{"compound": "STO", "space_group": "Amm2, orthorhombic", "system": "ε_biax = -1% in the (010) plane", "method": "DFT (PBE)", "lattice constant a [Å]": 3.891, "lattice constant b [Å]": 5.621, "lattice constant c [Å]": 5.555, "density [g/cm³]": 5.015, "mean distance to the nearest neighbour [Å]": 2.061, "shortest distance from Sr to its first shell of neighbours [Å]": 2.673, "lab value": "unstrained SrTiO3 (Pm-3m): density 5.13 g/cm³ (specific gravity)"}
{"compound": "BaScIr6Si4", "space_group": "P6/mmm, hexagonal", "system": "P = 6 GPa", "method": "DFT (PBEsol)", "lattice constant a [Å]": 5.523, "lattice constant c [Å]": 7.261, "density [g/cm³]": 12.54, "mean distance to the nearest neighbour [Å]": 2.526, "shortest distance from Sc to its first shell of neighbours [Å]": 3.189, "longest distance from Sc to its first shell of neighbours [Å]": 3.630}
{"compound": "Ga7AlAs8", "space_group": "P-4m2, tetragonal", "method": "DFT (PBEsol)", "lattice constant a [Å]": 4.008, "lattice constant c [Å]": 22.59, "density [g/cm³]": 5.101, "mean distance to the nearest neighbour [Å]": 2.451}
{"compound": "GeSc2SeTe3", "space_group": "Imm2, orthorhombic", "method": "DFT-LDA", "lattice constant a [Å]": 5.647, "lattice constant b [Å]": 5.735, "lattice constant c [Å]": 11.10, "density [g/cm³]": 5.766, "mean distance to the nearest neighbour [Å]": 2.728, "shortest distance from Ge to its first shell of neighbours [Å]": 2.568}
{"compound": "TaPtSe2Te2", "space_group": "P2/m", "method": "rev-vdW-DF2", "lattice constant a [Å]": 6.355, "lattice constant b [Å]": 3.697, "lattice constant c [Å]": 6.619, "density [g/cm³]": 8.455, "mean distance to the nearest neighbour [Å]": 2.642, "β of the conventional cell [°]": 94.68}
{"compound": "iron", "space_group": "I4/mmm, tetragonal", "method": "DFT (PBE)", "lattice constant a [Å]": 2.421, "lattice constant c [Å]": 3.683, "density [g/cm³]": 8.594, "mean distance to the nearest neighbour [Å]": 2.421, "lab value": "Fe (bcc, Im-3m): density 7.9 g/cm³ (298 K)"}
{"compound": "Sr3Co2O5Cl2", "space_group": "I4/mmm, tetragonal", "system": "ε_biax = -1% in the (001) plane", "method": "DFT (PBEsol)", "lattice constant a [Å]": 3.763, "lattice constant c [Å]": 24.52, "density [g/cm³]": 5.085, "mean distance to the nearest neighbour [Å]": 2.220, "shortest distance from Co to its first shell of neighbours [Å]": 1.836, "longest distance from Co to its first shell of neighbours [Å]": 1.899, "lab value": "unstrained Sr3Co2O5Cl2 (I4/mmm): a = 3.891, c = 23.875 Å (diffraction)"}
{"compound": "In2GaAlO6", "space_group": "R3, rhombohedral", "system": "ε_biax = +0.75% in the (11-20) plane", "method": "DFT (PBEsol)", "lattice constant a [Å]": 5.232, "lattice constant c [Å]": 13.69, "density [g/cm³]": 6.526, "mean distance to the nearest neighbour [Å]": 1.960, "shortest distance from Al to its first shell of neighbours [Å]": 1.890, "longest distance from Al to its first shell of neighbours [Å]": 2.011}
{"compound": "zirconium titanate", "space_group": "Pmn21, orthorhombic", "system": "+1% axial strain in the [100] direction", "method": "DFT (PBE)", "lattice constant a [Å]": 3.969, "lattice constant b [Å]": 6.294, "lattice constant c [Å]": 9.281, "density [g/cm³]": 2.909, "mean distance to the nearest neighbour [Å]": 1.899, "shortest distance from Zr to its first shell of neighbours [Å]": 1.978, "lab value": "unstrained ZrTiO4 (orthorhombic, Pbcn): density 5.15 g/cm³ (theoretical density from unit cell)"}
{"compound": "titanium monosilicide", "space_group": "Cmmm, orthorhombic", "system": "ε_biax = +1.5% in the (001) plane", "method": "DFT (PBEsol)", "lattice constant a [Å]": 3.686, "lattice constant b [Å]": 4.167, "lattice constant c [Å]": 3.742, "density [g/cm³]": 4.389, "mean distance to the nearest neighbour [Å]": 2.626, "shortest distance from Ti to its first shell of neighbours [Å]": 2.626, "lab value": "unstrained TiSi (orthorhombic, Pnma): density 4.34 g/cm³ (printed as specific gravity)"}
{"compound": "rhombohedral indium(III) oxide", "system": "ε_biax = -1.5% in the (0001) plane", "method": "DFT (PBEsol)", "lattice constant a [Å]": 5.435, "lattice constant c [Å]": 14.79, "density [g/cm³]": 7.309, "mean distance to the nearest neighbour [Å]": 2.119, "shortest distance from O to its first shell of neighbours [Å]": 2.119, "longest distance from O to its first shell of neighbours [Å]": 2.248, "lab value": "unstrained In2O3 (α, corundum, R-3c): a = 5.487, c = 14.51 Å, density 7.3115 g/cm³"}
{"compound": "InGa3O6", "space_group": "Cm, monoclinic", "system": "ε_biax = +1% in the (001) plane", "method": "DFT (PBE)", "lattice constant a [Å]": 12.93, "lattice constant b [Å]": 3.209, "lattice constant c [Å]": 5.978, "density [g/cm³]": 5.770, "mean distance to the nearest neighbour [Å]": 1.914, "shortest distance from Ga to its first shell of neighbours [Å]": 1.844}
{"compound": "ZnCdGeSiO6", "space_group": "R3, rhombohedral", "method": "r2SCAN meta-GGA", "lattice constant a [Å]": 4.953, "lattice constant c [Å]": 14.42, "density [g/cm³]": 6.091, "mean distance to the nearest neighbour [Å]": 1.866}
{"compound": "MoSn3Se8", "space_group": "P-3m1, trigonal", "method": "rVV10", "lattice constant a [Å]": 3.817, "lattice constant c [Å]": 24.36, "density [g/cm³]": 5.856, "mean distance to the nearest neighbour [Å]": 2.728}
{"compound": "LuYOsMg", "space_group": "F-43m, cubic", "method": "DFT (PBEsol)", "lattice constant a [Å]": 6.913, "density [g/cm³]": 9.618, "mean distance to the nearest neighbour [Å]": 2.993}
{"compound": "MoReS3Se", "space_group": "P3m1, trigonal", "method": "PBE+D3(BJ)", "lattice constant a [Å]": 3.212, "lattice constant c [Å]": 12.01, "density [g/cm³]": 7.078, "mean distance to the nearest neighbour [Å]": 2.417}
{"compound": "SrAl2ZrO6", "space_group": "R32, rhombohedral", "method": "DFT (PBE)", "lattice constant a [Å]": 5.300, "lattice constant c [Å]": 12.90, "density [g/cm³]": 5.219, "mean distance to the nearest neighbour [Å]": 1.972, "shortest distance from Zr to its first shell of neighbours [Å]": 2.072, "longest distance from Zr to its first shell of neighbours [Å]": 2.072}
{"compound": "K3TaNb2O9", "space_group": "P4/mmm", "method": "r2SCAN meta-GGA", "lattice constant a [Å]": 3.996, "lattice constant c [Å]": 11.99, "density [g/cm³]": 5.447, "mean distance to the nearest neighbour [Å]": 2.163}
{"compound": "yttrium niobate", "space_group": "Cmmm, orthorhombic", "system": "P = 6 GPa", "method": "r2SCAN meta-GGA", "lattice constant a [Å]": 6.844, "lattice constant b [Å]": 7.014, "lattice constant c [Å]": 3.211, "density [g/cm³]": 5.296, "mean distance to the nearest neighbour [Å]": 2.008, "shortest distance from Nb to its first shell of neighbours [Å]": 1.924, "lab value": "YNbO4 (C2/c) at ambient pressure: density 5.52 g/cm³"}
{"compound": "Ba2Ti2N3F3", "space_group": "Cm", "system": "+2.4% biaxial strain in the (010) plane", "method": "DFT (PBE)", "lattice constant a [Å]": 5.942, "lattice constant b [Å]": 5.763, "lattice constant c [Å]": 9.180, "density [g/cm³]": 4.959, "mean distance to the nearest neighbour [Å]": 2.114, "shortest distance from F to its first shell of neighbours [Å]": 2.083}
{"compound": "Ti6VSiC4", "space_group": "P-6m2", "method": "DFT (PBEsol)", "lattice constant a [Å]": 3.012, "lattice constant c [Å]": 18.15, "density [g/cm³]": 4.824, "mean distance to the nearest neighbour [Å]": 2.199, "shortest distance from V to its first shell of neighbours [Å]": 2.833, "longest distance from V to its first shell of neighbours [Å]": 3.012}
{"compound": "CuAu-type GaInP2", "method": "DFT (PBEsol)", "lattice constant a [Å]": 3.988, "lattice constant c [Å]": 5.690, "density [g/cm³]": 4.522, "mean distance to the nearest neighbour [Å]": 2.417, "shortest distance from P to its first shell of neighbours [Å]": 2.382, "longest distance from P to its first shell of neighbours [Å]": 2.522}
{"compound": "NiAs-type nickel(II) telluride", "system": "ε_biax = -0.5% in the (0001) plane", "method": "DFT (PBEsol)", "lattice constant a [Å]": 3.952, "lattice constant c [Å]": 5.205, "density [g/cm³]": 8.787, "mean distance to the nearest neighbour [Å]": 2.615, "shortest distance from Te to its first shell of neighbours [Å]": 2.627, "longest distance from Te to its first shell of neighbours [Å]": 2.627, "lab value": "unstrained NiTe (NiAs type, P63/mmc): a = 3.96, c = 5.35 Å, density 8.08 g/cm³ (powder, pycnometry)"}
{"compound": "Mg2AsI", "space_group": "R3m, rhombohedral", "system": "+3% axial strain in the [11-20] direction", "method": "DFT (PBEsol)", "lattice constant a [Å]": 4.396, "lattice constant c [Å]": 22.04, "density [g/cm³]": 3.308, "mean distance to the nearest neighbour [Å]": 2.609, "shortest distance from I to its first shell of neighbours [Å]": 2.932, "longest distance from I to its first shell of neighbours [Å]": 3.294}